## BiTeI [P3m1]
HSE06+D3 results
theoretical minimum vertical gap between the valence and conduction bands: 1.56 eV
theoretical Eg (with SOC): 0.24 eV
calculated density: 7.21 g cm⁻³
formation energy with respect to competing phases: -21 meV per atom
measured: band gap = 0.36 eV (trigonal polar layered, optical spectroscopy), density = 6.91 g/cm³; BiTeI (P-3m1): band gap = 0.38 eV